Computed values

CaSn [Cmcm] by DFT (PBE) → longest distance from Ca to its first shell of neighbours 3.806 Å
tetragonal perovskite TiBaO3 by MACE-MPA-0 (machine-learned potential) → volume 13 Å³ per atom [expt.: volume = 12.85 Å³/atom (diffraction)]
AlBiScLaO6 [R3, No. 146], -3.6% strain applied along the [1-100] axis by PET-OMAD-S (machine-learned potential) → energy relative to the unstrained cell 7.738 meV/atom, uniaxial stress, positive in tension -5.666 GPa
Pb4NF4Cl [Cm, No. 8] by rVV10 → energy of formation -1.5 eV per atom
NbW3S7Se [Pm], +2% biaxial strain in the (001) plane, other dimensions held by PBE+D3(BJ) → energy relative to the unstrained cell 11.66 meV/atom, mean in-plane stress, positive in tension 5.116 GPa
ordered Hf0.5Zr0.5O2 [P-4m2, No. 115], +1% strain applied along the [001] axis by GW (G0W0 from LDA) → calculated band gap 6.1 eV
Tl2Pb3O5F2 [I4/mmm, No. 139] by SevenNet-l3i5 (machine-learned potential) → volume 17 Å³ per atom
GaSnSbS4 [I-4m2, No. 119] by DFT (PBE) (remark: doubtful: it includes the strain energy of another functional's geometry) → energy of formation -0.3 eV per atom